DFT results

| Crystal | Symmetry | Case | observed | Functional | Remark | Result |
|---|---|---|---|---|---|---|
| monoclinic PbZnS2 | Cm | (010) surface, 3.8 Å film | - | PW91 | doubtful: the cells may differ in a second way, such as a distortion that only some of them made, so their differences needn't come from the stated change | surface energy per unit area 0.11 J/m² |
| AuInSn | R-3m | - | - | PET-MAD-S 1.6 (machine-learned potential) | - | V/N 24.6 Å³ per atom |
| trigonal Ge2Sc2Se5 | P-3m1 | 2D sheet, 1 layer | - | GLLB-SC | - | theoretical electronic band gap 1.56 eV |
| SrCaTi2O6 | I-42m | Pb substituting for Sr, 1 in 4 | - | PET-MAD-S 1.6 (machine-learned potential) | - | ΔE_sub 4.71 eV |
| NbW2S4Se2 | Cm | - | - | PET-OMat-S (machine-learned potential) | doubtful: it includes the strain energy of another functional's geometry | ΔEf -0.79 eV/atom |
| Hf2Zr2Se3S5 | - | 2D sheet | - | HSE06@PBE | - | VBM depth below vacuum 6.48 eV |
| 24R-SiC | R3m | N substituting for C (site 5 of 8), 4.17% N | - | PBE+D3(BJ) | doubtful | total spin magnetic moment of the cell 0.248 μB; largest on-site spin moment 0.010 μB |
| CsCl-type IrGa | Pm-3m | - | volume = 13.55 Å³/atom (diffraction) | LDA | - | V/N 13.6 Å³ per atom |
| tetragonal ordered PbSe0.2Te0.8 | I4/mmm | neutral V_Te center (site 1 of 2), 30-atom cell | - | PBEsol0 | doubtful: the moment doesn't fit the electron count, so bands are partly filled on this k-mesh | theoretical energy gap between occupied and unoccupied states 0.000 eV; total spin magnetic moment of the cell 0.750 μB; largest on-site spin moment 0.084 μB |
| orthorhombic GaBO2S | Ima2 | (010) surface, 13.5 Å film | - | PBEsol | - | electron affinity 5.08 eV |
| body-centered cubic Nb | - | (110) surface, 9.3 Å film | Nb (Im-3m): mean surface energy = 2.1 J/m² (high temperature, near melting point) | PBEsol | doubtful: it includes the strain energy of another functional's geometry | surface energy per unit area 2.41 J/m² |
| monoclinic TiNbGe2Si2 | C2 | (100) surface, 4.3 Å film | - | revPBE | doubtful: it includes the strain energy of another functional's geometry | surface energy per unit area 1.33 J/m² |
| rhombohedral ScAlO3 | R3c | Pb_Al center, 25% Pb | - | r²SCAN | - | unit-cell parameter a 5.200 Å; length of lattice vector c 13.95 Å; average bond length at the dopant site (6 nearest neighbors) 2.325 Å; relative change in mean atomic volume 11.62 % |
| CaCN2 | R-3m | neutral Ca vacancy, 32-atom cell | - | PBE | doubtful: the moment doesn't fit the electron count, so bands are partly filled on this k-mesh | total spin magnetic moment of the cell 1.435 μB; largest on-site spin moment 0.096 μB |
| θ-Al2Cu | I4/mcm | neutral N_i center, 24-atom cell, Al-rich | - | vdW-DF-C09 | doubtful: it includes the strain energy of another functional's geometry | E_f -1.59 eV |
| orthorhombic PbHfO3 | Pbam | neutral V_Pb center (8-fold site), 40-atom cell | - | r²SCAN | doubtful: the moment doesn't fit the electron count, so bands are partly filled on this k-mesh | total spin magnetic moment of the cell 0.902 μB; largest on-site spin moment 0.092 μB |
| monoclinic Sn2SiGeO8 | C2 | - | - | PW91 | doubtful | orientationally averaged effective hole mass (harmonic average) 4.410 m0 |
| 1T-TiTe2 | - | under -1.6% of biaxial strain in the (0001) plane | - | rev-vdW-DF2 | - | DOS within ~0.4 eV of EF 0.541 states/eV per atom |
| triclinic W2Mo2S7Te | P1 | As_S center (site 7 of 7), 1 in 14 | - | r2SCAN+SOC | doubtful: it includes the strain energy of another functional's geometry | ΔE_sub 1.96 eV |
| monoclinic Ba2LaNbO6 | C2/m | (010) surface, 9.2 Å film | - | PBE | - | VBM depth below vacuum 5.02 eV |
| trigonal Li2MnO2 | P-3m1 | (0001) surface, 10.5 Å film | - | PBEsol | doubtful | electron affinity 1.58 eV |
| monoclinic Hg3ZnSeSTe2 | Cm | - | - | LDA | - | theoretical electronic band gap 0.00 eV |
| rhombohedral Co3NiPd4 | R-3m | - | - | PBEsol | - | net magnetization 0.96 μ_B/atom |
| rhombohedral Li2ZrTeO6 | R3 | Pb_Li center (site 2 of 2), 12.5% Pb | undoped Li2ZrTeO6 (R3): band gap = 4.08 eV | LAK | - | theoretical widest band gap in the vicinity of the Fermi level 1.648 eV; theoretical energy gap between occupied and unoccupied states 0.000 eV |